DFT results

AlB2-type CrB2 (space group P6/mmm) was studied in DFT (PBEsol), where its unit-cell edge length a equals 2.958 Å and its lattice parameter c equals 2.943 Å. Experimentally, CrB2 (P6/mmm) has a = 2.97, c = 3.074 Å (AlB2 type).
cesium bismuth telluride (space group C2/m) was studied in rVV10, where its theoretical Eg equals 0.28 eV. Experiment gives CsBi4Te6 (C2/m) a band gap of 0.08 eV (approximate).
Within DFT (PBEsol), spinel sodium tungstate (remark: of the electrons alone, at long wavelengths) is found to have an index of refraction of 1.69 and a double refraction of 0.000. Measurements on it find a refractive index of 1.679 (powder, at 589 nm, grain immersion).
Within r²SCAN-L, Al4 Ba1 Se7 (space group Pc) is found to have a theoretical Eg of 2.79 eV.
potassium disilicate (space group Cc) was studied in revPBE (remark: it relaxed far from the starting structure), where its enthalpy of formation equals -2.38 eV atom⁻¹. Experimentally, it has a formation enthalpy of -2508.7 kJ/mol (monoclinic, 298 K).
Within r²SCAN+rVV10, alpha-germanium monosulfide is found to have a static dielectric constant of 17.9. In experiments on GeS (Pnma), the static permittivity is 25.1 (along c).
Within r²SCANh, α-Zn3P2 (space group P42/nmc) (on the r2SCAN structure) is found to have a theoretical Eg of 1.22 eV. Measurements on it find a band gap of 1.51 eV (300 K).
bismuth oxyselenide (space group I4/mmm) was studied in DFT-LDA, where its unit-cell edge length a equals 3.842 Å and its lattice parameter c equals 12.030 Å. In the lab, it shows a = 3.88, c = 12.16 Å (tetragonal layered).